{"compound": "C7H5Sb", "space_group": "Pc, #7", "method": "rVV10", "remark": "doubtful: the cell isn't fully relaxed", "calculated band gap E_g [eV]": 1.16}
{"compound": "BaSr2Mg3O6 (barium strontium magnesium oxide)", "space_group": "C2, #5", "method": "hybrid DFT (HSE06)", "calculated band gap E_g [eV]": 4.62}
{"compound": "Mg2Ge2P3As", "space_group": "Amm2, #38", "system": "P1-type order, 50% pairs of dissimilar atoms", "method": "DFT (PBEsol)", "calculated band gap E_g [eV]": 0.00}
{"compound": "SrNbPO2", "space_group": "P4/mmm, #123", "method": "MVS", "calculated band gap E_g [eV]": 0.00}
{"compound": "HfGeTe4", "space_group": "Cmc21, #36", "system": "1.5 GPa", "lab value": "HfGeTe4 (Cmc21) at ambient pressure: optical gap 0.6 eV (assuming an indirect gap, at room temperature, from a Tauc plot of absorption)", "method": "rev-vdW-DF2", "remark": "doubtful: the gap is so narrow that the bands may be crossed or inverted", "calculated band gap E_g [eV]": 0.13}
{"compound": "CIAs", "space_group": "Pmmn", "method": "HSE06+D3", "calculated band gap E_g [eV]": 3.27}
{"compound": "Na2AgBiS4 (sodium silver bismuth sulfide)", "space_group": "I-4, #82", "method": "hybrid DFT (HSE06)", "calculated band gap E_g [eV]": 1.34}
{"compound": "ZrCoSi (zirconium cobalt silicide)", "space_group": "Pnma, #62", "method": "HISS", "calculated band gap E_g [eV]": 0.00}
{"compound": "W2NiAl3", "space_group": "R-3m", "method": "DFT-LDA", "calculated band gap E_g [eV]": 0.00}
{"compound": "MgMnMo2O8 (magnesium manganese molybdenum oxide)", "space_group": "P2, #3", "system": "under biaxial strain of +1% in the (010) plane, other dimensions fixed", "method": "hybrid DFT (HSE06)", "calculated band gap E_g [eV]": 2.69}
{"compound": "AlSe (aluminum selenide)", "system": "two-dimensional structure, under an in-plane biaxial strain of -2%", "method": "GLLB-SC", "calculated band gap E_g [eV]": 3.52}
{"compound": "Sr2OSe", "space_group": "P4/nmm", "method": "hybrid DFT (HSE06)", "calculated band gap E_g [eV]": 3.47}
{"compound": "Hf4CN3", "space_group": "C2/c, #15", "system": "+1.5% [010]/[100] shear strain", "method": "DFT (r2SCAN)", "calculated band gap E_g [eV]": 0.00}
{"compound": "Sr2AuO2I", "space_group": "R-3m, #166", "method": "evGW@r2SCAN", "calculated band gap E_g [eV]": 4.76}
{"compound": "CH5NSe2", "space_group": "Pc, #7", "system": "4 GPa", "method": "vdW-DF3-opt2", "calculated band gap E_g [eV]": 0.66}
{"compound": "Nb3B4 (niobium boride)", "space_group": "Immm, #71", "lab value": "band gap 0 eV (metallic, no gap)", "method": "v2-sregTM", "calculated band gap E_g [eV]": 0.00}